Ba4CoMoO8 [Cmmm] was studied in PBE+U, where its volume equals 16.1 Å³/atom. Within TPSS, GeSi13 [R3m] is found to have a directionally averaged hole effective mass (harmonic mean) of 0.235 m_e. Within PBE, a 2D slab of InSe is found to have a unit-cell parameter a of 4.069 angstrom, a mean nearest-neighbor separation of 2.675 angstrom and a z_max − z_min of the atomic positions of 5.375 angstrom. Within LDA (VWN), CoAl [R-3m] is found to have a N(E) within ~0.2 eV of E_F of 1.004 states/eV per atom, a Fermi velocity averaged over the Fermi surface of 3.309 10⁵ m/s, a spin polarization near E_F of -2.70 % and a maximum atom-resolved spin moment of 0.376 μ_B. Within rigid-ion Morse (force field), rutile GeO2 [P42/mnm] (+1.5% biaxial strain in the (110) plane) is found to have a volume of 9.6 Å³/atom. When unstrained GeO2 (P42/mnm) is measured, the volume is 9.20 Å³/atom (diffraction). ScBa2BiO6 [P4/mmm] (P4/mmm ordering, 67% unlike pairs) was studied in r2SCAN+rVV10 (remark: doubtful: it includes the strain energy of another functional's geometry), where its E_rel (reference: P4/mmm ordering, 33% unlike pairs) equals -25.42 meV/atom. Within GLLB-SC, Na2Hf3Cl8 [R3m] ((11-20) plane strained biaxially by +4.5%) (remark: doubtful) is found to have an average electron effective mass of 1.83 m_e. Within r2SCAN, Na3BN2 [P21/c] (ε_biax = +1.6% in the (100) plane, all other strains zero) is found to have a directionally averaged hole effective mass (harmonic mean) of 3.522 m_e.